* orthorhombic LaScO3 (space group Pnma), on the r2SCAN structure: LC-ωPBE calculated minimum vertical gap between the valence and conduction bands 11.38 eV; vs experiment: band gap = 6.0 eV (onset of optical conductivity)
* EuCdGeSe4 (space group Ama2): HSEsol calculated minimum vertical gap between the valence and conduction bands 1.64 eV; vs experiment: band gap = 2.25 eV